Computed values

SnGeSeTe (space group Pmc2₁, No. 26), isolated sheet, 3L
functional: HSE06@PBE
calculated band gap Eg: 1.08 eV

Ta₃MoWC₅ (space group Imm2, No. 44)
functional: GGA-PBE
calculated band gap Eg: 0.00 eV

In₄AlGa₃P₈ (space group P3m1, No. 156)
functional: HSE06@PBE
calculated band gap Eg: 1.66 eV

Na2TaSbO6 (space group P21/c)
functional: GGA-PBEsol
calculated band gap Eg: 2.71 eV

W₂MoSi₆, thin (100)-oriented layer, ~12 Å thick ({112} of the parent tetragonal lattice), outermost Si replaced by As
functional: GGA-PBE
calculated band gap Eg: 0.00 eV

Bi₂SeTe₂ (space group R3m, No. 160), isolated sheet, 2L
functional: LDA
calculated band gap Eg: 0.50 eV
observed: bulk Bi2SeTe2 (R-3m): band gap 0.29 eV (maximum of Bi2Te3-Bi2Se3 alloy series, near this composition)

Al5AsSbP3 (space group Pm)
functional: PBE0
calculated band gap Eg: 2.07 eV

Sb2Se2Te (space group R3m), sheet, 1 layer
functional: r²SCAN+D3(BJ)
calculated band gap Eg: 0.99 eV

ZrO2 (space group Pca21), (100) surface, 13.1 Å film
functional: r²SCAN
calculated band gap Eg: 4.05 eV
observed: ZrO2 (phase not stated): band gap 5.8 eV (gate oxide)

HfSnS₂Se₂ (space group Pm, No. 6)
functional: HSE
calculated band gap Eg: 0.00 eV

Cd2As2O7, (110) film, about 11 Å thick, with S for the outermost O
functional: PBE0@PBE
calculated band gap Eg: 3.99 eV

α-PbO2-type GeO₂
functional: GGA-PBE
calculated band gap Eg: 1.87 eV
observed: GeO2 (rutile, P42/mnm): band gap 4.68 eV (10 K, optical absorption)

ZnCdNi4O8 (space group F-43m)
functional: GGA-PBEsol
calculated band gap Eg: 0.00 eV

TiSiS4 (space group P-4m2)
functional: PBE0
calculated band gap Eg: 2.29 eV

Mo2S3Se (space group Pm), sheet, 4 layers
functional: SCAN
remark: doubtful: the gap is so narrow that the bands may be crossed or inverted
calculated band gap Eg: 0.10 eV
observed: Mo2S3Se (alloy, P63/mmc): optical gap 1.79 eV (1 layer, photoluminescence)

Pb₂SeTe(110) slab (space group Pmc2₁, No. 26), slab thickness = 6.3 Å
functional: GGA-PBE
calculated band gap Eg: 1.03 eV
observed: bulk PbSe0.5Te0.5 (alloy, Fm-3m): band gap 0.3 eV (300 K, optical gap)

PbCl₂, isolated sheet
functional: HSE
calculated band gap Eg: 4.07 eV

Ga₂TeSe (space group R3m, No. 160), isolated sheet, 1-layer
functional: PBE+D3
calculated band gap Eg: 1.43 eV
observed: GaTe0.5Se0.5 (alloy, monoclinic, C2/m): band gap 1.8 eV (nanostructure, photoluminescence)

rhombohedral Bi2Se3 (space group R-3m), sheet, 2 layers
functional: PBE0@PBE
calculated band gap Eg: 1.56 eV
observed: Bi2Se3 (tetradymite-type, 2 quintuple layers, R-3m): optical gap 0.8 eV (few layers, film, 2 layers, optical absorption)

Al₂NP(11-20) slab (space group P3m1, No. 156), slab thickness = 8.7 Å
functional: HSE
calculated band gap Eg: 1.96 eV

SnSi₅(11-20) slab (space group P3m1, No. 156), 7.9 Å slab, dangling bonds saturated with H
functional: HSE
calculated band gap Eg: 1.82 eV

Na₂ZnHgAs₂ (space group P-4m2, No. 115)
functional: HSEsol
calculated band gap Eg: 0.21 eV

WMoS₄ (space group C2/m, No. 12), isolated sheet, 2L
functional: HSE06@PBE
calculated band gap Eg: 1.82 eV
observed: WMoS4 (alloy, P63/mmc): band gap 2.2 eV (1 layer, 300 K, scanning tunnelling spectroscopy)

MgGeN2 (space group P3m1), (11-20) surface, 8.0 Å film
functional: PBE+D3(BJ)
calculated band gap Eg: 0.82 eV
observed: MgGeN2 (Pna21): band gap 4.28 eV (film, optical transmittance)